Computed values

When TiAl (P4/mmm) is measured, the formation enthalpy is -72.7 kJ/mol. According to DFT-PBE, TiAl (P-6m2, no. 187) has a formation energy of -0.25 eV/atom.

According to MACE-MPA-0+D3(BJ) (machine-learned potential), Y2InGaO6 (R3, no. 146) has a formation energy of -2.78 eV/atom.

According to SevenNet-0 (machine-learned potential), Hf4C3N (Pm-3m, no. 221) has a formation energy of -1.24 eV/atom.

Measurements on MoSi2 (I4/mmm) find a formation enthalpy of -31.48 kcal/mol (298 K). At the SevenNet-0 (machine-learned potential) level, α-MoSi2 shows a formation energy of -0.57 eV/atom.

At the DFT (LDA) level, Cs2PdF6 (Fm-3m, no. 225) (remark: doubtful: it includes the strain energy of another functional's geometry) shows a formation energy of -2.34 eV/atom.

At the DFT-r2SCAN level, Hf5N5O2 (C2/m, no. 12) shows a formation energy of -2.44 eV/atom.

According to SevenNet-l3i5 (machine-learned potential), LaYSc2O6 (I-42m, no. 121) has a formation energy of -3.42 eV/atom.

At the DFT-PBE level, Li6Hf2O7 (C2/c, no. 15) shows a formation energy of -2.67 eV/atom.